Calculated properties

aluminum orthoniobate [P2$_1$2$_1$2, #18], biaxially strained by +1% in the (100) plane by GW (G0W0@r2SCAN) → calculated band gap 3.84 eV
yttrium titanium tantalum oxide [P-31c, #163] by SOGGA11 → hole effective mass (harmonic mean over directions) 2.240 m0, Hill-averaged shear modulus G$_H$ 64.17 GPa, VRH-averaged elastic modulus E 167.1 GPa, C11 278.5 GPa, C12 119.8 GPa
AuPd$_2$AgSn$_2$ intermetallic [P3m1, #156] by rMS-RPBEl → near-Fermi-level density of states (DOS, window half-width ≈ 0.2 eV) 0.323 states/eV per atom
Li$_2$PbS$_2$Se$_2$Sn [C2, #5] by HSE06 → unit-cell edge length a 10.65 Å, unit-cell parameter b 6.838 Å, c 6.775 Å, calculated density 4.827 g/cm3, ⟨d$_{NN}$⟩ 2.501 Å
Lu$_2$MgO$_6$Si [R-3, #148] by PBEsol → ΔH$_f$ -3.22 eV atom⁻¹
SSe$_2$ [P1, #1], biaxially strained by -3.6% in the (001) plane by HSE06+D3 → calculated min. direct gap 2.342 eV, hole effective mass (harmonic mean over directions) 1.109 m0, total energy per atom referenced to zero strain 3.416 meV atom⁻¹, average in-plane stress (tensile positive) -0.432 GPa
Al$_4$As$_7$B$_3$ [Imm2, #44] by PBEsol (remark: without LO-TO splitting) → maximum zone-center phonon frequency (no LO-TO splitting) 601 cm⁻¹
Al$_3$AsB$_2$Sb$_4$ [Cm, #8] by TPSSh → calculated band gap 0.40 eV
Fe$_6$Ge$_4$HfSi$_2$ [P6/mmm, #191] by HSE06 (remark: doubtful: this method may have relaxed the cell to another structure than the given one) → near-Fermi-level density of states (DOS, window half-width ≈ 0.4 eV) 0.256 states/eV per atom, largest atomic spin magnetic moment 2.886 μ_B
FeCo$_3$Au$_3$ intermetallic [R3m, #160] by EAM (force field) → frequency of the lowest Γ-point optical mode (negative values denote imaginary frequencies) 34.70 cm⁻¹
A15 Mo$_3$Pt [Pm-3n, #223] by LDA (remark: doubtful) → near-Fermi-level density of states (DOS, window half-width ≈ 0.2 eV) 0.878 states/eV per atom
Ca4Ga6O12S [I-43m] by SevenNet-l3i5+D3(BJ) (machine-learned potential) → frequency of the lowest Γ-point optical mode (negative values denote imaginary frequencies) 51.77 cm⁻¹
AgIn$_3$P$_2$Se$_2$ [P-4m2, #115] by HSE06 → calculated min. direct gap 0.933 eV
Y$_2$AuPd$_3$ intermetallic [P4mm, #99], +1.5% uniaxial deformation along [100] by HSE06 → total energy per atom referenced to zero strain 0.919 meV atom⁻¹, uniaxial stress (+ tensile, − compressive) 0.923 GPa
barium monosulfide [P6$_3$/mmc, #194] by BEEF-vdW → V/N 33.2 Å³ per atom [experiment: BaS (Fm-3m): volume 32.58 Å³/atom (diffraction)]
barium strontium zirconium oxide Ba$_2$SrZr$_3$O$_9$ [Pmm2, #25] by rigid-ion Morse (force field) (remark: doubtful) → incompressibility 181 GPa
PbMg2SeTe2 [Cm] by WC → hole effective mass (harmonic mean over directions) 0.618 m0
BiPTeZn [R-3m, #166], biaxially strained by -0.5% in the (0001) plane by r2SCAN+D3(BJ) → total energy per atom referenced to zero strain 0.485 meV atom⁻¹, average in-plane stress (tensile positive) -0.573 GPa
tantalum niobium oxide Ta$_3$NbO$_{10}$ [P1, #1], +3% uniaxial deformation along [100] by GW (G0W0@PBEsol) → calculated min. direct gap 4.539 eV
tungsten cobalt silicide WCo$_3$Si$_5$ [I-4m2, #119], biaxially strained by +0.8% in the (001) plane by GFN1-xTB (tight binding) → V/N 14.5 Å³ per atom
Mg3MnO4 [Cmmm] by r²SCAN (remark: not the ground state) → V/N 9.7 Å³ per atom
zirconium niobium nickel silicide ZrNbNi$_2$Si$_4$ [P4mm, #99] by PBEsol+SOC → near-Fermi-level density of states (DOS, window half-width ≈ 0.2 eV) 0.704 states/eV per atom
HfAu$_5$Zn$_4$ intermetallic [P4/mmm, #123] by PBEsol → near-Fermi-level density of states (DOS, window half-width ≈ 0.2 eV) 0.377 states/eV per atom
potassium beryllium arsenide KBe$_4$As$_3$ [P4/mmm, #123] by AM05 → V/N 17.2 Å³ per atom
As$_2$O$_8$Sr$_3$ [R-3m, #166] by r²SCAN → V/N 14.0 Å³ per atom
barium titanium trisulfide [Pm-3m, #221] by TPSS → near-Fermi-level density of states (DOS, window half-width ≈ 0.2 eV) 0.211 states/eV per atom
C$_8$O$_4$Te$_2$ [Pnnm, #58] by mBJ → calculated min. direct gap 1.649 eV
gallium aluminum phosphide GaAl$_5$P$_6$ [P31m, #157] by GFN1-xTB (tight binding) → V/N 21.6 Å³ per atom
MnFe$_8$Ru$_3$Pd$_4$ intermetallic [P4mm, #99] by MACE-MPA-0 (machine-learned potential) (remark: without LO-TO splitting) → maximum zone-center phonon frequency (no LO-TO splitting) 221 cm⁻¹
Cd$_2$Se$_3$TeZn$_2$ [C2, #5], biaxially strained by -0.5% in the (001) plane by HSE06 → calculated band gap 1.74 eV
Pb$_4$Se$_5$Sn$_2$Te [P3m1, #156], at a pressure of 2 GPa by HSE06 (remark: doubtful: the k-mesh, or the interpolation on it, may be too coarse) → V/N 28.7 Å³ per atom
In$_6$NP$_2$Ti$_6$ [C2/m, #12] by PET-OMat-S (machine-learned potential) → ΔH$_f$ -0.65 eV atom⁻¹